DFT results

1. Ti7Mn2 in C2/m, monoclinic: r²SCAN calculated band gap 0.00 eV
2. Pt5Ni in Pm: HSE06 (remark: doubtful) calculated band gap 0.00 eV
3. calcium orthostannate (Ca2SnO4) in I4/mmm, tetragonal: HSE06 calculated band gap 4.61 eV [experiment: Ca2SnO4 (Pbam): band gap = 5.05 eV]
4. LaAsS in Pnma, (010) surface, 3.9 Å film: HSE06 calculated band gap 0.00 eV
5. Ba2IrO4 in I4/mmm, tetragonal, (100) surface plane, 4.0 Å film: HSE03 calculated band gap 0.00 eV [experiment: Ba2IrO4 (I4/mmm): band gap = 0.11 eV (film, 295 K, optical absorption edge)]
6. Pt4Ag, slab model of the (101) surface, about 10 Å thick ({531} on the underlying cubic axes): HSE06 calculated band gap 0.00 eV
7. silver difluoride (AgF2), slab model of the (010) surface, about 11 Å thick, with I for the outermost F: optB88-vdW calculated band gap 0.00 eV
8. Fe2Pt3Ni in P4/mmm, tetragonal: r²SCAN calculated band gap 0.00 eV
9. InBiSe2 in R-3m, rhombohedral, (10-10) surface plane, 8.5 Å film: HISS+SOC calculated band gap 0.00 eV
10. AuAg in Pmma, orthorhombic: HSEsol calculated band gap 0.00 eV
11. HfNb2VN4 in P3m1, (11-20) surface, 5.9 Å film: HSE06 calculated band gap 0.00 eV
12. gamma''-iron mononitride: rSCAN calculated band gap 0.00 eV
13. Ca3PdCu in P2_1/m, monoclinic, (010) surface plane, 6.3 Å film: HSE06 calculated band gap 0.00 eV
14. CaAuCuGe2 in I-4m2, tetragonal, (100) surface plane, 4.2 Å film: HSE06 calculated band gap 0.00 eV
15. MgLa4Ag2Cu in C2/m, monoclinic: r2SCAN+D4 calculated band gap 0.00 eV
16. Ga6P2As3Sb in Cm, monoclinic, (010) surface plane, 12.0 Å film: PBEsol calculated band gap 0.98 eV